Calculated properties

Task: estimate the DD-r2SCANH result for Rb5AgO2Se (P4/mmm).
Answer: calculated minimum direct band gap 3.692 eV

Task: estimate the MACE-MPA-0 (machine-learned potential) result for AgGaSe2 (P3m1).
Answer: volume per atom 22.7 Å³ per atom
Measurements on AgGaSe2 (I-42d) find a volume of 24.26 Å³/atom (diffraction).

Q: What does HSE06 give for Na₂AuGaF₆ (C2/m) (-0.5% biaxial strain in the (100) plane)?
A: The electron effective mass is 0.80 m_0.

Task: estimate the HSE06 result for C₁₂O₁₂Ru₄S₄ (I4̄3m) (at 3 GPa).
Answer: electron effective mass 2.29 m_0